rock-salt HfC by DFT (PBE) -> cell length a 4.657 angstrom, volumetric mass density 12.53 g/cm^3, nearest-neighbor distance averaged over all atoms 2.329 angstrom; vs observed: a = 4.64 Å (powder, X-ray diffraction), density 12.3 g/cm³ (cubic, 293 K)
InGaO3 (space group R-3), uniaxial [1-100] strain of -2.4% by DFT (PBEsol) -> E_strain 4.371 meV/atom, uniaxial stress (tension positive) -5.168 GPa
TiO2-II (space group Pbcn), uniaxial [001] strain of -0.5% by vdW-DF-C09 -> lowest zone-center optical phonon frequency (negative if imaginary) 154.0 cm^-1
CoPdNi2 (space group I4/mmm) by DFT (PBE) -> Drude plasma energy ħω_p along the c axis 5.672 eV, orientation-averaged ρλ product 6.245 10⁻¹⁶ Ω m², basal-plane ρλ 5.803 10⁻¹⁶ Ω m², bulk resistivity × MFP, c direction 7.368 10⁻¹⁶ Ω m²
LiSbSe2 (space group Cmme) by HSEsol (remark: doubtful: it includes the strain energy of another functional's geometry) -> ΔE relative to the I41/amd configuration 29.18 meV/atom
Co2NiSi6 (space group P-3m1) by WC -> density of electronic states g(E) within roughly 0.2 eV on either side of the Fermi level 0.223 states/eV per atom
ordered W0.5Mo0.5BiCl (space group P-6m2) by rVV10 -> atomic volume 23.2 Å3/atom
Sc3Al2N5 (space group C2/m), -1.5% biaxial strain in the (100) plane by r2SCAN meta-GGA -> CBM effective mass 0.34 m_0